DFT results

Co4AgCu (Amm2) | vdW-DF-C09 (remark: doubtful: it includes the strain energy of another functional's geometry) | heat of formation 0.29 eV/atom
Sn3Br4I2 (P-3m1), +2% equibiaxial strain in (0001) | rev-vdW-DF2 | cell volume per atom 37.0 A^3/atom
NbCo3 (I4/mmm) | optPBE-vdW | density of states within about 0.2 eV of the Fermi energy 1.132 states/eV per atom | mean Fermi velocity ⟨v_F⟩ 2.418 10⁵ m/s | spin polarization near E_F -19.12 % | highest spin magnetic moment among all atomic sites 0.837 μ_B | E_MAE (easy axis > 0) 0.033 meV/atom | magnetocrystalline anisotropy energy density (positive for an easy axis) 0.451 MJ/m³
V4CrCo3 (P4/mmm), +2% equibiaxial strain in (001) | DFT (PBEsol) | perpendicular strain ε_⊥ along the (001) normal -2.231 %
Cs2Ag2NiPdSe4 (Pmm2) | r²SCAN+rVV10 | cell volume per atom 27.4 A^3/atom
Ba2SrI6 (P-62m) | r2SCAN meta-GGA | heat of formation -2.19 eV/atom
ordered Pb2CdO2Br0.5Cl1.5 (P1), +1.5% equibiaxial strain in (010) | DSH | calculated electronic band gap 4.05 eV
CeRhNiSnSb (P4/nmm) | PBEsol+SOC | highest spin magnetic moment among all atomic sites 0.307 μ_B | max. abs. orbital moment on a single atom 0.411 μ_B
RhCu (I41/amd) | MACE-MPA-0 (machine-learned potential) (remark: without LO-TO splitting) | highest optical phonon frequency at Γ 216 cm-1
Ag2CuIn (P3m1), under an applied pressure of 8 GPa | DFT (PBEsol) | cell volume per atom 15.8 A^3/atom
Y3RhPd2Ga3 (P-62m) | HISS+SOC | density of states within about 0.2 eV of the Fermi energy 0.542 states/eV per atom
rock-salt TiC (Fm-3m), +0.5% uniaxial strain parallel to [110] | r2SCAN meta-GGA | cell volume per atom 10.2 A^3/atom [experimental value: unstrained TiC (Fm-3m): volume = 10.13 Å³/atom (diffraction)]